C₃₄H₄₂N₆NiS₄ (space group P1̄, #2)
functional: optB88-vdW+U
volume: 9.8 Å^3/atom
measured: volume = 10.96 Å³/atom (296 K, diffraction)

BiTiO₃ (space group Pm3̄m, #221)
functional: HSE06
calculated VBM–CBM gap: 0.00 eV

MnPt₃Fe₄ (space group C2/m, #12)
functional: HSE06
net magnetic moment μ: 2.21 μB/atom

Sn₈Au₂Ag₃Co (space group Pm, #6)
functional: HSE06
remark: doubtful: it includes the strain energy of another functional's geometry
E_form: 0.05 eV per atom

AgCu₄Ir (space group P3m1, #156), uniaxial strain ε = +1% along [112̄0]
functional: HSE06
calculated VBM–CBM gap: 0.00 eV

SnAlTi₄C₂ (space group P6̄m2, #187)
functional: r2SCAN
E_form: -0.82 eV per atom

CuV2S6 (space group C2/m)
functional: rev-vdW-DF2
E_form: -0.64 eV per atom

HfBaSb₂O₈ (space group C2/m, #12), (001) in-plane biaxial strain of +0.75%
functional: r2SCAN
conduction-band effective mass: 0.48 m₀

K2PdSe2 (space group Cmc21)
functional: rev-vdW-DF2
conduction-band effective mass: 0.61 m₀

NiCoP (space group P4/nmm, #129), (100) in-plane biaxial strain of +3%
functional: r2SCAN
volume: 10.9 Å^3/atom

vanadium digermanide (space group P6₂22, #180), (0001) in-plane biaxial strain of -2%
functional: r2SCAN
remark: doubtful: the average over energy may be far from the value at the Fermi level itself, and can even change the other way
DOS near EF (about ±0.2 eV): 0.606 states/eV per atom

AlInB₂P₄ (space group I4̄2m, #121)
functional: HSE06
volume: 16.6 Å^3/atom

silica (space group P2₁, #4)
functional: LDA
volume: 12.8 Å^3/atom
measured: SiO2 (P3121): volume = 12.62 Å³/atom (diffraction)

C₆H₁₈BGaO (space group P2₁/c, #14)
functional: rVV10
remark: doubtful
harmonic average of the effective mass of holes over crystal directions: 3.990 m₀

Bi₃NaCs (space group Fmmm, #69)
functional: LDA
DOS near EF (about ±0.2 eV): 0.417 states/eV per atom

CrTa₈ (space group I4/mmm, #139)
functional: r2SCAN
remark: without LO-TO splitting
ω_max(Γ): 203 cm⁻¹